{"compound": "pyrite-type SnO2", "space_group": "Pa-3", "expt.": "SnO2 (rutile, P42/mnm): band gap 3.8 eV (powder, UV-vis-NIR diffuse reflectance)", "method": "r2SCAN meta-GGA", "calculated energy gap [eV]": 1.16}
{"compound": "InGaS2", "space_group": "R3m", "system": "Pb substituting for In, 1 in 7", "method": "PET-MAD-S 1.6 (machine-learned potential)", "remark": "doubtful: it includes the strain energy of another functional's geometry", "ΔE_sub [eV]": 1.61}
{"compound": "ZrSiC2", "space_group": "R3m", "system": "(11-20) slab, 4.9-Å-thick slab", "method": "r2SCAN meta-GGA", "electron affinity (EA) [eV]": 3.56}
{"compound": "B2NP", "space_group": "R3m", "method": "PET-MAD-S 1.6 (machine-learned potential)", "G_VRH [GPa]": 162.0, "Hill-averaged Young's modulus [GPa]": 391.6, "c11 [GPa]": 381.9, "c12 [GPa]": 130.8, "c13 [GPa]": 99.09, "c33 [GPa]": 628.4}
{"compound": "Mg2CdZnO4", "space_group": "R-3m", "system": "(11-20) surface, 7.7 Å film", "method": "DFT (PBE)", "remark": "doubtful: it includes the strain energy of another functional's geometry", "γ_surf [J/m^2]": 1.52}
{"compound": "RuMnO4", "space_group": "Cmmm", "method": "DFT-LDA", "remark": "doubtful", "DOS near E_F (about ±0.4 eV) [states/eV per atom]": 0.578, "spin polarization near E_F [%]": 2.69, "maximum local spin moment [μ_B]": 2.022}
{"compound": "ZnPbO2", "space_group": "P4/nmm", "system": "neutral Pb-on-Zn antisite defect, supercell of 32 atoms", "method": "DFT (PBEsol)", "average outward breathing displacement of the defect's nearest neighbours [Å]": 0.173, "maximum host-atom displacement Δr_max [Å]": 0.498}
{"compound": "Al2TeSe", "space_group": "R3m", "system": "sheet, 2 layers", "method": "DFT-LDA", "cleavage energy [J/m^2]": 0.15}
{"compound": "CuCrSe2", "space_group": "R3m", "system": "(11-20) surface, 5.5 Å film", "method": "DFT (PBE)", "work function φ [eV]": 4.76}
{"compound": "InAlCdTe4", "space_group": "I-4", "method": "DFT (PBE)", "S-wave velocity of the polycrystalline material [km s⁻¹]": 1.655, "Debye temperature Θ_D from the average sound velocity [K]": 166.8}
{"compound": "Ga3As2Sb", "space_group": "P3m1", "system": "Te substituting for Sb (site 1 of 2), 1 in 6", "method": "r2SCAN meta-GGA", "calculated energy separation between the highest filled and lowest empty states [eV]": 0.000}
{"compound": "Cs3NbAl2C3", "space_group": "P-62m", "method": "optB88-vdW", "E_f [eV/atom]": 0.24}
{"compound": "Sn4PbSe5", "space_group": "I4/mmm", "system": "(110) slab, 9.0-Å-thick slab", "method": "DFT-LDA", "electron affinity (EA) [eV]": 4.13}
{"compound": "BiSbSe2I2", "space_group": "Pmc21", "system": "2D sheet, 1-layer", "method": "DFT-LDA", "calculated direct band gap [eV]": 1.477}
{"compound": "Mo4S3Se2Te3", "space_group": "P3m1", "method": "rev-vdW-DF2", "calculated energy separation between the highest filled and lowest empty states [eV]": 0.000}
{"compound": "SnTiS3Se", "space_group": "P3m1", "system": "neutral Se-on-Sn antisite defect, supercell of 24 atoms", "method": "DFT-LDA", "calculated energy separation between the highest filled and lowest empty states [eV]": 0.000}
{"compound": "SnTiSe4", "space_group": "P-3m1", "system": "neutral vacant Ti site, 24-atom cell, chemical potentials of the pure elements", "method": "rSCAN", "remark": "doubtful: it includes the strain energy of another functional's geometry", "ΔE_f [eV]": 5.57}
{"compound": "Cu3Ni2Co", "space_group": "P3m1", "system": "Ga on the Ni site (next to 6 Cu and 6 Ni), 25% Ga doping", "method": "DFT (PBEsol)", "remark": "doubtful", "DOS near E_F (about ±0.4 eV) [states/eV per atom]": 0.803, "spin polarization near E_F [%]": -47.22, "net magnetic moment of the simulation cell (spin only) [μ_B]": 4.477}
{"compound": "PbGe", "space_group": "F-43m", "method": "RPBE", "DOS near E_F (about ±0.4 eV) [states/eV per atom]": 0.158}
{"compound": "CoPtOSe", "space_group": "R3m", "system": "(11-20) slab, 4.6-Å-thick slab", "method": "DFT (PBEsol)", "γ_surf [J/m^2]": 0.83}
{"compound": "Al5In", "space_group": "C2/m", "method": "revTPSS", "calculated energy gap [eV]": 0.00}
{"compound": "PbSnSTe", "space_group": "R3m", "system": "(11-20) slab, 8.8-Å-thick slab", "method": "MACE-MPA-0 (machine-learned potential)", "γ_surf [J/m^2]": 0.16}
{"compound": "B2 NiAl", "space_group": "Pm-3m", "system": "neutral Ni vacancy, 32-atom cell", "method": "r2SCAN meta-GGA", "DOS near E_F (about ±0.4 eV) [states/eV per atom]": 0.417}
{"compound": "Cd2ZnSTe2", "space_group": "Imm2", "system": "(010) surface, 6.5 Å film", "method": "DFT-LDA", "electron affinity (EA) [eV]": 4.36}